First-principles data

PBE+D3(BJ) gives epsilon-InSe [P-6m2] an elastic constant C33 of 33.19 GPa, an elastic constant C44 of 10.30 GPa and a Poisson's ratio (Hill average) of 0.271.

PBE gives Se3 Te1 Ti4 [#187] an elastic constant C33 of 208.8 GPa, an elastic constant C44 of 114.9 GPa, a Poisson's ratio (Hill average) of 0.237, a longitudinal speed of sound in a polycrystal of 5.619 km/s, a transverse speed of sound in a polycrystal of 3.298 km/s and an elastic Debye temperature of 410.7 K.

WC gives Cl2 Li1 Na1 [#123] an elastic constant C33 of 59.49 GPa, an elastic constant C44 of 15.08 GPa, a Poisson's ratio (Hill average) of 0.246, a longitudinal speed of sound in a polycrystal of 4.991 km/s, a transverse speed of sound in a polycrystal of 2.896 km/s and an elastic Debye temperature of 353.8 K.

rVV10 gives Se1 Te1 W1 [#186] an elastic constant C33 of 55.95 GPa, an elastic constant C44 of 16.26 GPa and a Poisson's ratio (Hill average) of 0.221.

PBEsol predicts that Ag1 Li1 O1 [#123] has an elastic constant C33 of 367.0 GPa, an elastic constant C44 of 17.22 GPa, a Poisson's ratio (Hill average) of 0.309, a longitudinal speed of sound in a polycrystal of 4.735 km/s, a transverse speed of sound in a polycrystal of 2.487 km/s and an elastic Debye temperature of 363.0 K.

PBEsol gives Mg2 S1 Te1 [#160] an elastic constant C33 of 75.82 GPa, an elastic constant C44 of 11.43 GPa, a Poisson's ratio (Hill average) of 0.353, a longitudinal speed of sound in a polycrystal of 4.489 km/s, a transverse speed of sound in a polycrystal of 2.141 km/s and an elastic Debye temperature of 237.4 K.

PBEsol+D3 gives wurtzite MgTe [P63mc] an elastic constant C33 of 53.66 GPa and an elastic constant C44 of 9.13 GPa.

PBE gives Li2SrGa2 [I4/mmm] an elastic constant C33 of 59.13 GPa and an elastic constant C44 of 11.86 GPa.

PBEsol predicts that GeSn2N4 [R3m] has an elastic constant C33 of 387.0 GPa, an elastic constant C44 of 94.43 GPa, a Poisson's ratio (Hill average) of 0.256, a Vickers hardness (empirical estimate) of 16.53 GPa, a longitudinal speed of sound in a polycrystal of 6.831 km/s and a transverse speed of sound in a polycrystal of 3.913 km/s.

rev-vdW-DF2 predicts that h-boron nitride [#194] has an elastic constant C33 of 36.18 GPa, an elastic constant C44 of 3.91 GPa and a Poisson's ratio (Hill average) of 0.226. When it is measured, the C33 is 27.6 GPa (hexagonal layered, Brillouin scattering), the C44 is 6.2 GPa (hexagonal, Raman spectroscopy) and the Poisson's ratio is 0.1 (hexagonal, ceramic, hot isostatically pressed, porosity up to 2%).

GFN1-xTB (tight binding) predicts that GeSi4C5 [I-4m2] has an elastic constant C33 of 319.6 GPa, an elastic constant C44 of 167.4 GPa, a Poisson's ratio (Hill average) of 0.226, a Vickers hardness (empirical estimate) of 19.89 GPa, a longitudinal speed of sound in a polycrystal of 10.24 km/s and a transverse speed of sound in a polycrystal of 6.091 km/s.

PBE gives Hf2 La1 Na1 O6 [#123] an elastic constant C33 of 344.7 GPa, an elastic constant C44 of 63.60 GPa, a Poisson's ratio (Hill average) of 0.284, a longitudinal speed of sound in a polycrystal of 6.175 km/s, a transverse speed of sound in a polycrystal of 3.393 km/s and an elastic Debye temperature of 469.2 K.

LDA gives As1 Ga2 P1 [#115] (with the lattice vectors of Al2PAs) an elastic constant C33 of 125.3 GPa, an elastic constant C44 of 62.97 GPa, a Poisson's ratio (Hill average) of 0.234, a longitudinal speed of sound in a polycrystal of 5.488 km/s, a transverse speed of sound in a polycrystal of 3.233 km/s and an elastic Debye temperature of 385.9 K.

r2SCAN gives Hg1 Se4 Zn3 [#156] an elastic constant C33 of 119.8 GPa, an elastic constant C44 of 20.10 GPa, a Poisson's ratio (Hill average) of 0.323, a longitudinal speed of sound in a polycrystal of 3.874 km/s, a transverse speed of sound in a polycrystal of 1.982 km/s and an elastic Debye temperature of 228.3 K.

LDA gives Hf1 O6 Sr2 Ti1 [#99] an elastic constant C33 of 259.8 GPa, an elastic constant C44 of 86.46 GPa, a Poisson's ratio (Hill average) of 0.264, a longitudinal speed of sound in a polycrystal of 6.780 km/s, a transverse speed of sound in a polycrystal of 3.841 km/s and an elastic Debye temperature of 547.4 K.

PBE predicts that Al1 Ga2 O6 Sc1 [#146] has an elastic constant C33 of 298.6 GPa, an elastic constant C44 of 77.45 GPa, a Poisson's ratio (Hill average) of 0.302, a longitudinal speed of sound in a polycrystal of 7.827 km/s, a transverse speed of sound in a polycrystal of 4.171 km/s and an elastic Debye temperature of 640.8 K.

PBE gives Li1 N1 Sr1 [#131] an elastic constant C33 of 107.2 GPa, an elastic constant C44 of 23.61 GPa, a Poisson's ratio (Hill average) of 0.279, a longitudinal speed of sound in a polycrystal of 5.298 km/s, a transverse speed of sound in a polycrystal of 2.934 km/s and an elastic Debye temperature of 369.4 K.

PBE gives Cd2 S3 Zn1 [#119] an elastic constant C33 of 77.46 GPa, an elastic constant C44 of 29.49 GPa, a Poisson's ratio (Hill average) of 0.339, a longitudinal speed of sound in a polycrystal of 4.400 km/s, a transverse speed of sound in a polycrystal of 2.170 km/s and an elastic Debye temperature of 251.4 K.

PBEsol+D3(BJ) predicts that wurtzite ZnTe [P63mc] has an elastic constant C33 of 102.3 GPa, an elastic constant C44 of 16.64 GPa, a Poisson's ratio (Hill average) of 0.341, a longitudinal speed of sound in a polycrystal of 3.821 km/s, a transverse speed of sound in a polycrystal of 1.877 km/s and an elastic Debye temperature of 209.1 K. When ZnTe (F-43m) is measured, the Poisson's ratio is 0.3, the longitudinal speed of sound is 3.8 km/s (298 K) and the Debye temperature is 223.2 K (0 K value from elastic constants).

PW91 gives LaYAlScO6 [R3] an elastic constant C33 of 200.0 GPa, an elastic constant C44 of 47.45 GPa, a Poisson's ratio (Hill average) of 0.288, a longitudinal speed of sound in a polycrystal of 6.614 km/s, a transverse speed of sound in a polycrystal of 3.609 km/s and an elastic Debye temperature of 495.2 K.

PBEsol gives Al1 B2 Ga1 N4 [#160] an elastic constant C33 of 672.3 GPa, an elastic constant C44 of 117.6 GPa, a Poisson's ratio (Hill average) of 0.271, a Vickers hardness (empirical estimate) of 20.58 GPa, a longitudinal speed of sound in a polycrystal of 10.00 km/s and a transverse speed of sound in a polycrystal of 5.611 km/s.

r2SCAN predicts that CuAu-ordered InGaP2 has an elastic constant C33 of 118.5 GPa, an elastic constant C44 of 56.62 GPa, a Poisson's ratio (Hill average) of 0.262, a Vickers hardness (empirical estimate) of 6.586 GPa, a longitudinal speed of sound in a polycrystal of 5.500 km/s and a transverse speed of sound in a polycrystal of 3.122 km/s.

optB88-vdW predicts that Ge1 O4 Si1 [#82] has an elastic constant C33 of 77.88 GPa, an elastic constant C44 of 31.01 GPa, a Poisson's ratio (Hill average) of 0.235, a longitudinal speed of sound in a polycrystal of 4.561 km/s, a transverse speed of sound in a polycrystal of 2.684 km/s and an elastic Debye temperature of 364.7 K.

PBE gives Li2 O6 Sb1 Ta1 [#148] an elastic constant C33 of 274.4 GPa and an elastic constant C44 of 119.3 GPa.